At the DFT (r2SCAN) level, aluminum fluoride (Al₃F₁₁) in C2/m shows an E_form of -3.33 eV per atom.
At the HSE06+D3 level, K₄Na₂O₆ in Pbca shows an E_form of -1.17 eV per atom.
According to DFT (r2SCAN), scandium niobium oxide (ScNb₃O₆) in P6₃22 has an E_form of -2.95 eV per atom.
Experiment gives In2Se3 (R3m) a formation enthalpy of -275.8 kJ/mol (recommended value from an assessment of experiments). At the r2SCAN+rVV10 level, In₂Se₃ (indium sesquiselenide) in R3m shows an E_form of -0.68 eV per atom.
According to DFT (r2SCAN), Cu₆Ni₂Sm₃KSi₆As₂ in P4̄m2 has an E_form of -0.60 eV per atom.
At the r2SCAN0 level, Mg8WO4(SO4)7 in Cm shows an E_form of -2.04 eV per atom.
According to DFT (r2SCAN), calcium yttrium bismuth telluride (CaY₄Bi₄Te) in I4/mmm has an E_form of -1.27 eV per atom.
At the r2SCAN+rVV10 level, In₂HgGeN₄ in I4̄2m shows an E_form of 0.02 eV per atom.
According to r2SCAN+U, copper magnesium oxide (CuMg₄O₅) in P1 has an E_form of -2.56 eV per atom.
According to DFT (r2SCAN), samarium ruthenium phosphide (SmRu₂P₂) in I4/mmm has an E_form of -1.14 eV per atom.
According to DFT (r2SCAN), yttrium oxide (Y₃O) in R3̄c has an E_form of -1.52 eV per atom.
According to DFT (r2SCAN), bismuth scandium oxide (BiScO₄) in P2/c has an E_form of -2.08 eV per atom.
At the r2SCANh level, kesterite CZGeS in I4̄ shows an E_form of -0.61 eV per atom.
According to DFT (r2SCAN), GaSi₃C₃N in Amm2 has an E_form of -0.38 eV per atom.
At the DFT (r2SCAN) level, Pt3Cu4Be16Ge in I-42m shows an E_form of -0.32 eV per atom.
At the DFT (r2SCAN) level, platinum scandium oxide (Pt₂Sc₂O₇) in Fd3̄m shows an E_form of -2.15 eV per atom.
According to DFT (r2SCAN), samarium ruthenium germanide (SmRuGe) in Pnma has an E_form of -0.73 eV per atom.
At the DFT (r2SCAN) level, tantalum beryllium silicide (Ta₃Be₂Si) in Fddd shows an E_form of -0.51 eV per atom.
At the DFT (r2SCAN) level, Hf₂W₃Ru intermetallic in R3̄m shows an E_form of -0.21 eV per atom.
At the r2SCAN+rVV10 level, NaTlAs4O12 in C2/m shows an E_form of -1.42 eV per atom.
According to DFT (r2SCAN), titanium iron antimonide (TiFeSb) in P6₃mc has an E_form of -0.26 eV per atom.
At the vdW-DF-cx level, Bi₄GeS₇ in P2₁/m shows an E_form of -0.37 eV per atom.
According to DFT (r2SCAN), SrRh in Pnma has an E_form of -0.24 eV per atom.
At the DFT (r2SCAN) level, sodium barium zirconium nitride (Na₆Ba₃Zr₂₆N₃₉) in P3 shows an E_form of -1.61 eV per atom.